Simulation summary

Calculations on Sr<sub>2</sub>ZrSnO<sub>6</sub> in P4/mbm, #127 with PBE yield a highest zone-centre vibration of the computed cell of 764.5 cm⁻¹ and an energy relative to the I4/m order of 8.828 meV/atom. Calculations on PbO in P4/nmm (on the lattice of SnO) with LDA yield a highest zone-centre vibration of the computed cell of 507.2 cm⁻¹. Calculations on SnZnTe<sub>2</sub> in I4/mcm, #140 with PET-OMAD-S (machine-learned potential) yield a highest zone-centre vibration of the computed cell of 128.3 cm⁻¹. With SevenNet-l3i5 (machine-learned potential), we obtain for LiAu<sub>2</sub> in Cmmm, #65 a highest zone-centre vibration of the computed cell of 410.9 cm⁻¹. Calculations on KPtS6I in P-31m with PET-OMat-S (machine-learned potential) yield a highest zone-centre vibration of the computed cell of 338.4 cm⁻¹ and an energy relative to the P312 order of 36.59 meV/atom. Calculations on nickel in I4/mmm, #139 with WC yield a highest zone-centre vibration of the computed cell of 266.8 cm⁻¹ and a largest spin moment on one atom of 0.067 μB. Measurements on Ni (Fm-3m) find an ordered moment of 0.6 μB (for Ni, reduced to saturation at 0 K). Calculations on gray As in R-3m with PET-OMat-S (machine-learned potential) yield a highest zone-centre vibration of the computed cell of 246.8 cm⁻¹. Calculations on magnesia with rigid-ion Morse (force field) yield a highest zone-centre vibration of the computed cell of 689.4 cm⁻¹. With MACE-MPA-0 (machine-learned potential), we obtain for Sr<sub>2</sub>ZrRuO<sub>6</sub> in P4/mbm, #127 a highest zone-centre vibration of the computed cell of 786.6 cm⁻¹ and an energy relative to the I4/m order of 8.143 meV/atom. With PBEsol, we obtain for YScSi<sub>2</sub>O<sub>7</sub> in C2/c, #15 (C2-type order, 33% pairs of dissimilar atoms) a highest zone-centre vibration of the computed cell of 1095 cm⁻¹ and an energy relative to the C2 order with 100% unlike pairs of 19.82 meV/atom. With PET-OMat-S (machine-learned potential), we obtain for Pb2MnZnO4 in P4/mmm (remark: not the ground state) a highest zone-centre vibration of the computed cell of 680.9 cm⁻¹. With SevenNet-l3i5 (machine-learned potential), we obtain for Hf<sub>3</sub>ZrO<sub>8</sub> in C2/c, #15 a highest zone-centre vibration of the computed cell of 699.0 cm⁻¹ and an energy relative to the P-4m2 order of -1.265 meV/atom. With MACE-MPA-0 (machine-learned potential), we obtain for Ca<sub>3</sub>Sn<sub>2</sub>O<sub>7</sub> in Cmcm, #63 a highest zone-centre vibration of the computed cell of 695.7 cm⁻¹. With MACE-MPA-0 (machine-learned potential), we obtain for FeSbS<sub>4</sub> in Cmmm, #65 a highest zone-centre vibration of the computed cell of 294.7 cm⁻¹. Calculations on NaCuO in P4/mmm, #123 with PBE+D3 yield a highest zone-centre vibration of the computed cell of 752.3 cm⁻¹. Calculations on Sc2InGaO6 in P1 (P1 order with 57% unlike pairs) with PBE yield a highest zone-centre vibration of the computed cell of 663.2 cm⁻¹ and a hole mass (harmonic mean over directions) of 2.620 m_e.